Within r²SCAN, RhIrFe2Ti4 (P4/nmm, tetragonal) (2:2 superlattice) is found to have a net magnetic moment μ of 0.21 μ_B/atom.
CuPdPtCo2Si (P-4m2, tetragonal) (2:2 superlattice) was studied in PBEsol, where its net magnetic moment μ equals 0.41 μ_B/atom.
Within PBEsol, CoPt2 (I4/mmm, tetragonal) is found to have a net magnetic moment μ of 0.87 μ_B/atom.
AgCuCe2O2S2 (P-4m2, tetragonal) (1:1 superlattice) was studied in HSE06, where its net magnetic moment μ equals 0.25 μ_B/atom.
CrRuFeGa (F-43m) was studied in r2SCAN+SOC, where its net magnetic moment μ equals 0.76 μ_B/atom.
TiMnCo4Sn2 (P4/nmm) (2 + 2 superlattice) was studied in SOGGA, where its net magnetic moment μ equals 0.87 μ_B/atom.
Within HSE06, M'-type TaGdO4 is found to have a net magnetic moment μ of 1.17 μ_B/atom. In the lab, TaGdO4 (C2/c) shows a saturation moment per atom of 1.147 μB (powder, saturating magnetisation at 2 K and 9 T).
Within r2SCAN+D3(BJ), VSeS (P-3m1, trigonal) (4:4 superlattice) is found to have a net magnetic moment μ of 0.35 μ_B/atom.